Calculations on C12H12N2Te2 in P-1 with HSE06+D3(BJ) (remark: doubtful: the cell may not be fully relaxed) yield a calculated smallest direct gap of 2.123 eV and a hole mass (harmonic mean over directions) of 1.284 m_e.
With PET-OMAD-S (machine-learned potential), we obtain for BaRuN3 in C2/m a formation energy of -0.29 eV/atom.
With HSE, we obtain for Na2ScCrSe4 in P2/m (spins 120° spiral) a calculated band gap of 1.70 eV.
With MACE-MPA-0 (machine-learned potential), we obtain for V5CoSi2 in P-4m2 (ε_[110] = +1.2%, uniaxial) an energy relative to the unstrained cell of 1.374 meV/atom and a uniaxial stress, positive in tension of 2.957 GPa.
Calculations on CsCrTeO6 in P312 (pressurized to 5 GPa) with LAK yield a mean electron effective mass of 3.19 m_e.
Calculations on SrYKSe3 in Cmcm with GGA-PBEsol (remark: doubtful: the cell's symmetry or starting geometry may have kept it from a lower structure) yield a formation energy of -1.58 eV/atom.
With r²SCAN, we obtain for SmIr3B in Pm-3m a formation energy of -0.47 eV/atom.
With GLLB-SC, we obtain for InGa5P2As4 in Pm a calculated band gap of 1.02 eV.
With EAM (force field), we obtain for ZrTaCoNi3 in Cm (Cm chemical order, 42% hetero-pairs) a bulk modulus of 162 GPa.
Calculations on PbTi2SnO6 in Amm2 with r²SCAN yield a volume of 13.4 Å³/atom.
With r2SCAN-L, we obtain for GdGa2 in P6/mmm a density of states within about 0.2 eV of the Fermi level of 0.420 states/eV per atom, a mean Fermi velocity of 5.652 10⁵ m/s, a spin polarisation near the Fermi level of -9.77 % and a largest spin moment on one atom of 6.814 μB.
Calculations on Ba2FeTaO6 in P4/mmm (ε_biax = +1.6% in the (001) plane, all other strains zero) with r2SCAN+rVV10 (remark: not the ground state) yield a net magnetic moment of 0.49 μB/atom.
With r²SCAN, we obtain for InTe2 in P-3m1 (-0.5% biaxial strain in the (10-10) plane) a calculated band gap of 0.00 eV.
Calculations on Ag5Au3 in P2/m with EAM (force field) yield a bulk modulus of 116 GPa.
With r²SCAN, we obtain for NbCu2CoAl2 in Pmma a longest distance from Cu to its first shell of neighbours of 3.059 Å.
With GLLB-SC, we obtain for Ba2N6BrCl in Pm a calculated band gap of 6.83 eV.
With HSE, we obtain for Mg5ZnSe3Te3 in P3m1 ((11-20) plane strained biaxially by +1.5%) a mean electron effective mass of 0.19 m_e.
With HSE, we obtain for NbMoAs4 in P2/m (+0.75% shear deformation between [010] and [001]) a density of states within about 0.4 eV of the Fermi level of 0.239 states/eV per atom, an energy relative to the unstrained cell of 0.368 meV/atom and a shear stress of 0.924 GPa.
Calculations on CaZrWO6 in P312 with PET-OMat-S (machine-learned potential) (remark: without LO-TO splitting) yield a highest zone-center phonon frequency of 751 cm-1.
Calculations on Ru2CoAl in P4/mmm with GGA-PBEsol (remark: without LO-TO splitting) yield a highest zone-center phonon frequency of 366 cm-1.
Calculations on C22H12S2 in P21 with SevenNet-0+D3(BJ) (machine-learned potential) yield a volume of 9.9 Å³/atom. In the lab, it shows a volume of 10.66 Å³/atom (293 K, diffraction).
Calculations on UFe2Ge2 in I4/mmm (ε_[001] = +2%, uniaxial) with GGA-PBEsol (remark: doubtful) yield a net magnetic moment of 0.17 μB/atom.
With r²SCAN, we obtain for YGaB2O6 in R-3 a bulk modulus of 178 GPa.
With r²SCAN, we obtain for Tl2MnF4 in I4/mmm (at the lattice parameters of Cs2MnF4) a net magnetic moment of 0.71 μB/atom.